Computed values

At the DFT-PBEsol level, Rh (R-3m) shows a V/N of 13.5 A^3/atom. Measurements on Rh (Fm-3m) find a volume of 13.75 Å³/atom (diffraction). According to DFT-PBEsol, ordered ScAl$_{0.5}$In$_{0.5}$ (Fm$\bar{3}$m) has a ΔH$_f$ of -0.45 eV atom⁻¹. At the DFT (r2SCAN) level, BeGeN2 (I-42d) (-0.8% biaxial strain in the (100) plane) shows a unit-cell edge length c of 8.372 Å, a density ρ of 4.981 g/cm^3, an avg. NN distance r$_{NN}$ of 1.789 Å, a minimum distance from Be to its nearest neighbors of 1.766 Å, a maximum distance from Be to its first-shell neighbors of 1.768 Å and a strain perpendicular to the (100) plane of 0.661 %. According to DFT (r2SCAN), LiHgBiF6 (P3) (+1% uniaxial strain along [0001]) has an energy relative to the unstrained structure of 0.301 meV/atom and a longitudinal stress in uniaxial tension (+) or compression (−) of 0.798 GPa.